First-principles data

cubic CuGa$_{2}$O$_{4}$ (copper(II) gallate) [Fd-3m] (using the CuRh$_{2}$O$_{4}$ cell parameters) was studied in DFT-LDA, where its net magnetic moment equals 0.1 μB/atom.

Within optB88-vdW, Ni [Fm-3m] is found to have a net magnetic moment of 0.6 μB/atom. Experiment gives it a saturation moment per atom of 0.6 μB (fcc).

monoclinic VHf$_{2}$N$_{3}$ [P2/m] (+2.4% equibiaxial strain in (001), other strain components zero) was studied in GGA-PBEsol, where its net magnetic moment equals 0.3 μB/atom.

rhombohedral CrRuCN [R3m] (under 5 GPa) was studied in GGA-PBE, where its net magnetic moment equals 0.3 μB/atom.

Within DFT-LDA, grattarolaite (Fe$_{3}$PO$_{7}$) [R3m] (under biaxial strain of +2.4% in the (0001) plane) (remark: not the ground state) is found to have a net magnetic moment of 1.4 μB/atom.

Within DFT-LDA, cubic CoHfSi [F-43m] (under biaxial strain of -0.75% in the (110) plane) is found to have a net magnetic moment of 0.2 μB/atom.

monoclinic V$_{4}$Bi$_{5}$LiO$_{18}$ [Cm] was studied in r2SCAN meta-GGA, where its net magnetic moment equals 0.0 μB/atom.

cubic strontium cobaltite (under biaxial strain of -2.4% in the (001) plane) was studied in optB88-vdW, where its net magnetic moment equals 0.5 μB/atom. In the lab, unstrained SrCoO3 (cubic perovskite, Pm-3m) shows a saturation moment per atom of 0.5 μB.